ordered Ge0.4Si0.6 [Cm, no. 8], substitutional P impurity at the Si site (PSi) (site 4 of 6), 1 of 18 replaced
functional: DFT-r2SCAN
remark: doubtful
lattice constant a: 12.93 Å

HfSTe [P3m1, no. 156]
functional: PBE+D3(BJ)
lattice constant a: 3.734 Å
lattice constant c: 6.242 Å
density: 7.449 g/cm³
mean distance to the nearest neighbour: 2.647 Å
mean spacing of the layers: 6.242 Å

Ta2O5 [Pbam, no. 55]
functional: DFT-PBEsol
lattice constant a: 5.702 Å
lattice constant b: 11.96 Å
lattice constant c: 3.572 Å
density: 6.024 g/cm³
mean distance to the nearest neighbour: 1.864 Å
mean distance from Ta to its 5 nearest neighbours: 1.925 Å
measured: Ta2O5 (phase not stated): density = 8.2 g/cm³ (printed as specific gravity)

rock-salt HfN [Fm-3m, no. 225]
functional: DFT-PBE
lattice constant a: 4.534 Å
density: 13.71 g/cm³
mean distance to the nearest neighbour: 2.267 Å
shortest distance between two atoms: 2.267 Å
measured: a = 4.51 Å (NaCl type, powder, 302 K, X-ray diffraction), density = 14 g/cm³ (theoretical density)

MgAl2S2Se2 [R-3m, no. 166], -2.4% biaxial strain in the (0001) plane, indexed on the ordered cell
functional: PBE+D3(BJ)
lattice constant a: 3.694 Å
lattice constant c: 37.81 Å

WTi3C4 [R-3m], Mo substituting for Ti (site 2 of 2), 1 in 12
functional: DFT-PBE
lattice constant a: 3.065 Å
lattice constant c: 30.20 Å
mean distance from the doped site to its 6 nearest neighbours: 2.171 Å
change in volume per atom: -0.059 %

tetragonal LiInO2, ε_biaxial = +1.2%, strain plane (001)
functional: DFT-PBEsol
lattice constant a: 4.391 Å
lattice constant c: 9.106 Å
measured: unstrained LiInO2 (tetragonal, α-LiFeO2 type, I41/amd): a = 4.316, c = 9.347 Å (X-ray diffraction)

Sc3In2N5 [C2/m]
functional: DFT-r2SCAN
lattice constant a: 10.66 Å
lattice constant b: 3.249 Å
lattice constant c: 7.928 Å

MgZn2O3 [Cm, no. 8]
functional: DFT-PBE
lattice constant a: 11.94 Å
lattice constant b: 3.297 Å
lattice constant c: 7.745 Å

rock-salt SnP, substitutional Ge impurity at the P site (GeP), 1 of 16 replaced
functional: DFT-PBEsol
lattice constant a: 5.520 Å
mean distance from the doped site to its 6 nearest neighbours: 2.790 Å
change in volume per atom: 0.432 %

Ta3WMo2 [Amm2, no. 38], substitutional Ag impurity at the Mo site (AgMo) (14-fold site), 25% Ag substitution
functional: DFT-r2SCAN
lattice constant a: 3.248 Å
lattice constant b: 4.595 Å
lattice constant c: 13.56 Å
mean distance from the doped site to its 14 nearest neighbours: 2.976 Å
change in volume per atom: 0.758 %

Hf2NbCN2 [Pmm2, no. 25], substitutional O impurity at the N site (ON) (site 3 of 4), 25% O substitution
functional: DFT-PBEsol
lattice constant a: 3.178 Å
lattice constant b: 4.462 Å
lattice constant c: 9.627 Å
mean distance from the doped site to its 6 nearest neighbours: 2.315 Å
change in volume per atom: 0.608 %

cubic CaZrO3 [Pm-3m]
functional: DFT-r2SCAN
lattice constant a: 4.115 Å
measured: a = 4.02 Å (diffraction)

NbWSe2Te2 [P3m1, no. 156], substitutional vanadium impurity at the W site, 1 of 4 replaced
functional: PBE+D3(BJ)
lattice constant a: 3.462 Å
lattice constant c: 13.02 Å
mean distance from the doped site to its 6 nearest neighbours: 2.597 Å
change in volume per atom: -0.282 %

Cd3Hg2S5 [R3m], Bi substituting for S (site 1 of 5), 20% Bi
functional: DFT-r2SCAN
lattice constant a: 4.181 Å
lattice constant c: 54.51 Å
mean distance from the doped site to its 4 nearest neighbours: 2.908 Å
change in volume per atom: 7.258 %

LiPt3CdZn3 [P-4m2, no. 115]
functional: DFT-PBEsol
lattice constant a: 3.774 Å
lattice constant c: 8.161 Å

GaAl7As4Sb4 [Cm]
functional: DFT-r2SCAN
lattice constant a: 28.44 Å
lattice constant b: 4.181 Å
lattice constant c: 7.235 Å
β of the conventional cell: 104.6 °

SrBi2O6 [P-31m]
functional: DFT-PBEsol
lattice constant a: 5.581 Å
lattice constant c: 5.345 Å
density: 6.929 g/cm³
mean distance to the nearest neighbour: 2.170 Å
mean distance from Bi to its 6 nearest neighbours: 2.123 Å
measured: a = 5.541, c = 5.34 Å (diffraction)

WRuO4 [Cmmm, no. 65]
functional: DFT-PBE
lattice constant a: 6.811 Å
lattice constant b: 6.902 Å
lattice constant c: 2.825 Å
density: 8.725 g/cm³
mean distance to the nearest neighbour: 1.973 Å
shortest distance between two atoms: 1.933 Å

CdZnTe2 [P3m1]
functional: DFT-r2SCAN
lattice constant a: 4.460 Å
lattice constant c: 7.393 Å
density: 5.645 g/cm³
mean distance to the nearest neighbour: 2.701 Å
shortest distance between two atoms: 2.652 Å

ordered ZnS0.5Te0.5 [R3m, no. 160]
functional: DFT-PBEsol
lattice constant a: 4.047 Å
lattice constant c: 19.86 Å
density: 5.137 g/cm³
mean distance to the nearest neighbour: 2.400 Å
shortest distance between two atoms: 2.309 Å

ordered Cd0.25Zn0.75O [P3m1, no. 156]
functional: DFT-PBEsol
lattice constant a: 3.291 Å
lattice constant c: 10.87 Å
density: 6.069 g/cm³
mean distance to the nearest neighbour: 1.983 Å
shortest distance between two atoms: 1.940 Å

CoWP [Pnma]
functional: DFT-PBE
lattice constant a: 5.786 Å
lattice constant b: 3.757 Å
lattice constant c: 6.741 Å
density: 12.41 g/cm³
mean distance to the nearest neighbour: 2.250 Å
shortest distance between two atoms: 2.185 Å

SnSSe [P3m1, no. 156], substitutional Sb impurity at the Se site (SbSe), (0001)-oriented, in-plane biaxial strain of -1.2%, 1 of 9 sites doped
functional: PBE+D3(BJ)
lattice constant a: 3.710 Å
lattice constant c: 5.975 Å
mean distance from the doped site to its 3 nearest neighbours: 2.918 Å
change in volume per atom: 0.318 %

In2Ga3AlAs6 [P3m1]
functional: DFT-PBEsol
lattice constant a: 4.106 Å
lattice constant c: 20.18 Å

In6N5As [R3, no. 146], substitutional Ti impurity at the In site (TiIn) (site 1 of 4), 16.7% Ti substitution
functional: DFT-r2SCAN
lattice constant a: 6.383 Å
lattice constant c: 17.30 Å
mean distance from the doped site to its 4 nearest neighbours: 1.969 Å
change in volume per atom: -2.147 %

K2MgZnF6 [Fm-3m, no. 225], substitutional Tl impurity at the Mg site (TlMg), 25% Tl substitution
functional: DFT-r2SCAN
lattice constant a: 8.193 Å
mean distance from the doped site to its 6 nearest neighbours: 2.282 Å
change in volume per atom: 6.346 %

SnSb2Te4 [R-3m, no. 166]
functional: rev-vdW-DF2
lattice constant a: 4.367 Å
lattice constant c: 41.50 Å
measured: a = 4.298, c = 41.57 Å (X-ray diffraction)

rock-salt ZrN [Fm-3m, no. 225], substitutional Hf impurity at the Zr site (HfZr), 1 of 16 replaced
functional: DFT-PBE
lattice constant a: 4.593 Å
mean distance from the doped site to its 6 nearest neighbours: 2.259 Å
change in volume per atom: -0.192 %

Au2Cu2In3Sn [P3m1, no. 156], substitutional Ni impurity at the Au site (NiAu) (next to 2 Cu, 3 In and 3 Sn), 12.5% Ni substitution
functional: DFT-PBEsol
lattice constant a: 4.173 Å
lattice constant c: 10.46 Å
mean distance from the doped site to its 8 nearest neighbours: 2.627 Å
change in volume per atom: -1.465 %

LuAl3 [P6_3/mmc, no. 194], substitutional Cd impurity at the Al site (CdAl), 1 of 18 replaced
functional: DFT-r2SCAN
lattice constant a: 6.107 Å
lattice constant c: 4.619 Å
mean distance from the doped site to its 12 nearest neighbours: 2.986 Å
change in volume per atom: 1.195 %

L10 NiFe [P4/mmm, no. 123]
functional: DFT-PBE
lattice constant a: 2.510 Å
lattice constant c: 3.582 Å
density: 8.426 g/cm³
mean distance to the nearest neighbour: 2.510 Å
shortest distance between two atoms: 2.510 Å
measured: a = 2.533, c = 3.582 Å (tetrataenite, tetraauricupride type, primitive tetragonal cell, Z=1); NiFe (tetrataenite, P4/mmm): density = 8.28 g/cm³